At the vdW-DF-cx level, Ga3InSe3S in P3m1 (biaxially strained by -1% in the (0001) plane) shows a volume of 24.7 Å³/atom.
At the PET-MAD-S 1.6 (machine-learned potential) level, Sc2Cu2S3Se in C2 shows a volume of 21.6 Å³/atom.
At the PET-OMat-S (machine-learned potential) level, schafarzikite-type CoSb2O4 shows a lowest optical phonon at the zone centre (negative if imaginary) of 50.04 cm⁻¹.
According to PET-MAD-S 1.6 (machine-learned potential), BeSiN2 (beryllium silicon nitride) in P-6m2 has an energy of formation of -0.26 eV/atom.
According to GGA-PBEsol, SnCu3 in Fm-3m (constrained to the Ge3Sn lattice) has a density of states within about 0.2 eV of the Fermi level of 0.317 states/eV per atom and a mean Fermi velocity of 8.743 10⁵ m/s.
At the DFT-LDA level, a sheet of Bi2Te2Se shows a calculated band gap of 0.91 eV.
According to PET-OMat-S (machine-learned potential), NiMnVTi in P4mm has a bulk modulus of 179 GPa.
At the GGA-PBE level, ScLuN2 in P4/mmm (remark: doubtful: the gap is so narrow that the bands may be crossed or inverted) shows a calculated smallest direct gap of 0.077 eV.
According to GGA-PBE, ZrV3Si4 in Pm has a density of 5.129 g/cm³, a mean distance to the nearest neighbour of 2.471 Å, a lattice constant a of 4.946 Å, a lattice constant b of 3.690 Å, a lattice constant c of 6.325 Å and a β of the conventional cell of 91.61 °.
At the BLYP level, SnMnCs2Te4 in Fddd (under uniaxial strain of +1.2% in the [010] direction) shows a hole mass (harmonic mean over directions) of 0.327 m_e, a largest spin moment on one atom of 4.564 μB, an energy relative to the unstrained cell of 0.240 meV/atom and a uniaxial stress, positive in tension of 0.134 GPa.
At the MACE-MPA-0 (machine-learned potential) level, InAlO3 in R3c shows a bulk modulus of 167 GPa.
According to revPBE, FeMoWB2 in Cmmm (remark: doubtful: it includes the strain energy of another functional's geometry) has an energy of formation of -0.42 eV/atom.
According to GGA-PBE, beta-LiAsSe2 has a volume of 22.6 Å³/atom. Experiment gives LiAsSe2 (Cc) a volume of 21.74 Å³/atom (100 K, diffraction).
At the PW91 level, SnSi3Ge4 in P-4m2 shows a volume of 23.9 Å³/atom.
At the r²SCAN level, WTiO4 in I-4m2 (biaxially strained by -2.25% in the (001) plane) shows a strain normal to the (001) plane of 0.969 %.
According to LAK, rock-salt BaS in Fm-3m (remark: without LO-TO splitting) has a top optical phonon of 146 cm-1. Experiment gives it a highest zone-centre phonon of 150 cm⁻¹ (infrared reflection TO mode).
At the r²SCAN level, Nb3Ta2N5 in R-3m (P = 5 GPa) shows a density of states within about 0.2 eV of the Fermi level of 0.430 states/eV per atom.
According to PBE+U, SnEuBaS4 in P2_1/c has a net moment of 1.00 μB/atom.
At the PBE+D3(BJ) level, NaSbTe2 in R-3m (remark: doubtful) shows a lowest optical phonon at the zone centre (negative if imaginary) of 85.90 cm⁻¹.
According to GGA-PBE, SnPSe3 in P21/c (-3% uniaxial strain along [100], other dimensions held) has a mean distance to the nearest neighbour of 2.352 Å, a shortest distance from P to its first shell of neighbours of 2.198 Å and a longest distance from P to its first shell of neighbours of 2.254 Å.
According to HSE06@PBE, InB7N8 in Amm2 has a calculated band gap of 2.30 eV.
At the optB88-vdW level, TiMoN2 in Cc (-1.5% biaxial strain in the (100) plane) shows a density of states within about 0.4 eV of the Fermi level of 0.418 states/eV per atom.
According to PBE+D2, Sn in Fm-3m has a volume of 29.5 Å³/atom. Measurements on Sn (I41/amd) find a volume of 27.06 Å³/atom (298 K, diffraction).
At the MACE-MPA-0 (machine-learned potential) level, BiCa6SiN2 in Fm-3m (remark: without LO-TO splitting) shows a top optical phonon of 321 cm-1.
According to r²SCAN, Bi2LaO4Cl in P4/mmm has a hole mass (harmonic mean over directions) of 1.044 m_e.
According to r²SCAN, SrGeTeSe6 in P312 has a density of 4.827 g/cm³, a mean distance to the nearest neighbour of 2.609 Å, a lattice constant a of 6.644 Å, a lattice constant c of 6.853 Å and a mean distance from the Se site to its 2 nearest neighbours of 2.599 Å.
According to GGA-PBE, InGa2As3 in Cm (+4.5% shear strain between [100] and [010]) has an energy relative to the unstrained cell of 4.586 meV/atom and a shear stress of 1.276 GPa.
At the GGA-PBEsol level, CoNiSi4 in R-3m (P = 1.5 GPa) shows a volume of 12.5 Å³/atom.
According to GGA-PBEsol, SnPb4Te5 in I4/mmm has a density of 8.009 g/cm³, a mean distance to the nearest neighbour of 3.186 Å, a lattice constant a of 4.531 Å, a lattice constant c of 32.03 Å and a mean distance from the Te site to its 6 nearest neighbours of 3.204 Å.
At the GGA-PBE level, GeSi4C5 in Cm (under uniaxial strain of -1.5% in the [010] direction) shows a volume of 10.7 Å³/atom.
At the GGA-PBE level, ZrSn3S8 in R-3m (+1.6% uniaxial strain along [0001]) shows a mean electron mass of 0.49 m_e.
At the DFT-LDA level, In2GaAlO6 in Cm (+1.5% uniaxial strain along [010]) (remark: doubtful) shows a hole mass (harmonic mean over directions) of 2.165 m_e.